Computed values

Crystal, Symmetry, Case, Theory, Remark, Result, experiment
rhombohedral barium bismuth oxide, -, under uniaxial strain of -1.6% in the [0001] direction, r²SCAN, -, volume 16 Å^3/atom, unstrained BaBiO3 (R-3): volume 16.52 Å³/atom (diffraction)
calcium indium oxide, No. 11, -, GGA-PBEsol, -, me* 0.31 m0, -
FrYS2 (francium yttrium sulfide), No. 194, -, PET-MAD-S 1.6+D3(BJ) (machine-learned potential), -, elastic constant C44 18.22 GPa; νH 0.260; longitudinal sound velocity vl (polycrystalline) 3.791 km/s; aggregate shear-wave velocity VS 2.158 km/s; Debye temperature from elastic constants 230.7 K, -
SrAlGaPo4, No. 23, -, r²SCAN, -, direction-averaged hole mass mh (harmonic mean) 0.208 m0, -
SrNa6F8 (strontium sodium fluoride), No. 148, -, GGA-PBEsol, doubtful, direction-averaged hole mass mh (harmonic mean) 2.688 m0, -
Mg-Cu-Ga compound MgCuGa, No. 107, fixed MgPdGa cell, r²SCAN, -, calculated bandgap energy 0.0 eV, -
W-Pt-Cu compound WPt2Cu, No. 123, -0.75% (100) biaxial strain, r²SCAN, without LO-TO splitting, ω_max(Γ) 222 cm^-1, -
YCs2BiSeS3, No. 6, -, r2SCAN+rVV10, -, me* 0.39 m0, -
V5RuSi2 (vanadium ruthenium silicide), No. 115, -, GGA-PBEsol, -, volume 12 Å^3/atom, -
KBrCl2, P63/mmc, -, r²SCAN, -, volume 40 Å^3/atom, -
CaGeF6, No. 166, -, r²SCAN, without LO-TO splitting, ω_max(Γ) 658 cm^-1, -
Ti-Pd-Cd compound TiPd2Cd, No. 123, -, GGA-PBEsol, -, ρ0λ within the basal plane 10.17 10⁻¹⁶ Ω m²; (ρλ)_c 9.438 10⁻¹⁶ Ω m², -